* NbSeS [Pm]: vdW-DF2 density of states within about 0.4 eV of the Fermi energy 0.746 states/eV per atom
* CaCuAgIn [F-43m]: LDA (VWN) density of states within about 0.2 eV of the Fermi energy 0.452 states/eV per atom, mean Fermi velocity ⟨v_F⟩ 7.753 10⁵ m/s
* MgBeZn2S4 [R3m]: r2SCAN0 theoretical energy band gap 4.9 eV
* AgPtCu [P4/nmm]: HSE06 density of states within about 0.2 eV of the Fermi energy 0.262 states/eV per atom, isotropic shear modulus μ (Hill approximation) 37.10 GPa, polycrystalline Young's modulus (Hill) 102.6 GPa, elastic stiffness constant C11 210.5 GPa, elastic stiffness constant C12 85.99 GPa, elastic stiffness constant C13 142.7 GPa
* MgScIrCu [F-43m]: BEEF-vdW density of states within about 0.2 eV of the Fermi energy 0.575 states/eV per atom, mean Fermi velocity ⟨v_F⟩ 4.658 10⁵ m/s
* Cd6HgS6Se [R3m]: r2SCAN min. optical phonon freq. at Γ (imag. as negative) 17.98 1/cm
* Mn6Bi3SeS2 [C2/m]: HSE06 density of states within about 0.4 eV of the Fermi energy 0.191 states/eV per atom, spin polarization around the Fermi energy 11.09 %, highest spin moment of any atom 4.577 Bohr magnetons, enthalpy of mixing ΔH_mix from the R-3m end members Mn2BiS and Mn2BiSe 1.848 meV/atom
* Ti3Pt4 [I4/mmm]: PET-OMat-S (machine-learned potential) volume per atom 16 Å³/atom
* MnNi3S4 [P-43m]: HSE06 density of states within about 0.2 eV of the Fermi energy 0.319 states/eV per atom
* In3GaP3As [Cm]: HSE06 (remark: without LO-TO splitting) highest Γ-point phonon frequency 354 1/cm
* CoB [Pnma]: HSEsol volume per atom 7 Å³/atom; vs experimental value: volume = 7.86 Å³/atom (diffraction)
* YAgAl [P-62m], in the YCuAl lattice: PBEsol density of states within about 0.2 eV of the Fermi energy 0.443 states/eV per atom
* ScCo2CSi [Fmm2]: BLYP density of states within about 0.4 eV of the Fermi energy 0.615 states/eV per atom
* IrGa2 [Fm-3m]: N12 E_form -0.4 eV per atom
* AuAlTe2 [I-42d]: PBEsol+SOC volume per atom 29 Å³/atom
* Zn6Te5Se [Cm]: r2SCAN electron effective mass 0.13 m_0
* MoAl [Fd-3m]: r2SCAN electrical resistivity at 300 K 19 μΩ-cm
* rock-salt CaTe [Fm-3m], -2.4% biaxial strain in the (001) plane: PBEsol calculated density 4.644 g/cm3, mean NN distance 3.074 Å, minimum first-shell distance around Te 3.074 Å, maximum distance from Te to its first-shell neighbors 3.172 Å, strain component in the direction normal to (001) 0.711 %; vs experimental value: unstrained CaTe (B1, Fm-3m): density = 4.33 g/cm³
* ZrTiCuIn [P4mm]: PBEsol (remark: doubtful) mean Fermi velocity ⟨v_F⟩ 2.544 10⁵ m/s
* hexagonal Ga2S3, -1% (0001) biaxial strain: PBEsol volume per atom 21 Å³/atom; vs experimental value: unstrained Ga2S3 (Cc): volume = 21.34 Å³/atom (294 K, diffraction)
* In3Al2N2P3 [R3m], uniaxial [1-100] strain of +2.4%, laterally clamped: PBEsol min. optical phonon freq. at Γ (imag. as negative) 41.26 1/cm
* GaCl [C2/m]: rVV10 (remark: doubtful: it relaxed to a cell whose proportions differ from the given one's by over 8%) volume per atom 27 Å³/atom
* AlSiS [R-3m], +1.5% biaxial strain in the (0001) plane, other dimensions held: rev-vdW-DF2 E(ε) − E(0) 4.617 meV/atom, mean in-plane stress σ_∥ (positive = tensile) 2.218 GPa
* TaWTi2C4 [R3m]: vdW-DF3-opt1 volume per atom 10 Å³/atom
* SrAg5In [I-4m2]: SevenNet-l3i5 (machine-learned potential) elastic stiffness constant C44 12.68 GPa, polycrystalline Poisson's ratio ν (Hill average) 0.379, speed of sound (longitudinal, polycrystalline) 3.163 km/s, aggregate shear-wave velocity V_S 1.395 km/s, elastic Debye temperature θ_D 168.0 K
* Sn2C3Si3 [Cmm2]: LDA (remark: doubtful: it includes the strain energy of another functional's geometry) E_form 0.6 eV per atom
* TiNbGaC [P63mc]: PET-MAD-S 1.6 (machine-learned potential) isotropic shear modulus μ (Hill approximation) 110.8 GPa, polycrystalline Young's modulus (Hill) 269.4 GPa, elastic stiffness constant C11 284.0 GPa, elastic stiffness constant C12 78.66 GPa, elastic stiffness constant C13 99.48 GPa, elastic stiffness constant C33 302.3 GPa
* wurtzite ZnTe [P63mc], [0001] axis strained uniaxially by +1.5%: MACE-MPA-0 (machine-learned potential) volume per atom 30 Å³/atom; vs experimental value: unstrained ZnTe (P63mc): volume = 27.59 Å³/atom (diffraction)
* HfZrTiS6 [Cm]: PET-OMAD-S+D3(BJ) (machine-learned potential) min. optical phonon freq. at Γ (imag. as negative) 61.90 1/cm
* Cd4Hg2S3TeSe2 [Cm]: LDA (remark: doubtful: it includes the strain energy of another functional's geometry) enthalpy of mixing ΔH_mix from the Cm end members Cd4Hg2S3Te3 and Cd4Hg2S3Se3 8.168 meV/atom
* Nb2N [R-3m]: HSE06 density of states within about 0.2 eV of the Fermi energy 0.471 states/eV per atom, mean Fermi velocity ⟨v_F⟩ 5.586 10⁵ m/s
* Lu2S3 [R-3]: HSE06 theoretical energy band gap 3.2 eV; vs experimental value: Lu2S3 (corundum, R-3c): band gap = 3.18 eV